Calculated properties

At the vdW-DF-cx level, CoPt3GeSi3 (Pm) (+1% biaxial strain in the (010) plane) shows a theoretical VBM–CBM gap of 0.00 eV.
According to PBE+D3(BJ), 6H-SiC (+2% biaxial strain in the (0001) plane) has a theoretical VBM–CBM gap of 1.91 eV. In experiments on unstrained SiC (6H, P63mc), the band gap is 3.0 eV (UV-Vis-NIR transmission).
At the RPBE level, rock-salt CsCl (Fm-3m) (+2% uniaxial strain along [110]) shows a theoretical VBM–CBM gap of 4.79 eV. Experimentally, unstrained CsCl (CsCl type, Pm-3m) has a band gap of 8.3 eV (mostly low-temperature values).
At the GGA-PBE level, fluorite-type CoSi2 (Fm-3m) (-1.2% uniaxial strain along [111]) shows a theoretical VBM–CBM gap of 0.00 eV.
According to HSE06@PBE, HfO2 (P42/nmc) (-1% biaxial strain in the (110) plane) has a theoretical VBM–CBM gap of 6.45 eV. Measurements on unstrained HfO2 (phase not stated) find a band gap of 5.6 eV.
According to GGA-PBEsol, Li2TaSbO6 (R3) (-1.2% biaxial strain in the (11-20) plane) has a theoretical VBM–CBM gap of 3.20 eV.
At the GGA-PBE level, L10 PtPd (P4/mmm) (-1% biaxial strain in the (001) plane) shows a theoretical VBM–CBM gap of 0.00 eV.
According to r²SCAN, MnTiP2 (P-3m1) has a theoretical VBM–CBM gap of 0.00 eV.
According to GGA-PBEsol, Ta2Se8I (I422) (-0.8% biaxial strain in the (001) plane) has a theoretical VBM–CBM gap of 0.00 eV. In experiments on unstrained Ta2Se8I (I422), the optical gap is 0.25 eV (charge density wave state, full gap 2Delta, optical conductivity).
According to HSE06@PBE, a 2D sheet of SiP (-2% biaxial strain in its plane) has a theoretical VBM–CBM gap of 2.58 eV.
At the PBE0@PBE level, ordered Mg0.5Zn0.5O (P3m1) shows a theoretical VBM–CBM gap of 4.08 eV. Measurements on Mg0.5Zn0.5O (alloy, P63mc) find a band gap of 4.5 eV (film).
At the r²SCAN level, GeSi3 (P3m1) shows a theoretical VBM–CBM gap of 0.70 eV.
According to HSE03, ordered Mg0.5Zn0.5Te (P3m1) (+0.8% biaxial strain in the (0001) plane) has a theoretical VBM–CBM gap of 2.00 eV.
At the HSE03 level, GaAl2Sb3 (P3m1) (+2.4% biaxial strain in the (10-10) plane, other dimensions held) shows a theoretical VBM–CBM gap of 0.80 eV.
According to PBEsol0, La5YO9 (Cm) has a theoretical VBM–CBM gap of 6.02 eV.
At the LDA level, AlB2N3 (P-6m2) shows a theoretical VBM–CBM gap of 2.71 eV.
At the HSEsol level, Li2TiWO6 (R3) (at 3 GPa) shows a theoretical VBM–CBM gap of 4.97 eV.
According to revTPSS, LaYLu2O6 (Pm) (+2% uniaxial strain along [100]) has a theoretical VBM–CBM gap of 3.56 eV.
At the HSEsol level, 10H-ZnS shows a theoretical VBM–CBM gap of 3.11 eV. When ZnS (sphalerite, F-43m) is measured, the band gap is 3.6 eV.
At the r²SCAN level, LuAu3Al7 (R-3c) (+1% uniaxial strain along [11-20]) shows a theoretical VBM–CBM gap of 0.00 eV.
According to LDA, rock-salt LaN (Fm-3m) (-1.2% uniaxial strain along [001]) has a theoretical VBM–CBM gap of 0.00 eV.
According to HSE, sphalerite-type CdTe (+3% biaxial strain in the (111) plane) has a theoretical VBM–CBM gap of 1.14 eV. Measurements on unstrained CdTe (zincblende, F-43m) find a band gap of 1.49 eV (298 K, direct).
According to HSE06@PBE, MgCdAl4O8 (F-43m) has a theoretical VBM–CBM gap of 5.12 eV.
At the GGA-PBE level, Ni2Zn3Si (Fd-3m) (at 6 GPa) shows a theoretical VBM–CBM gap of 0.00 eV.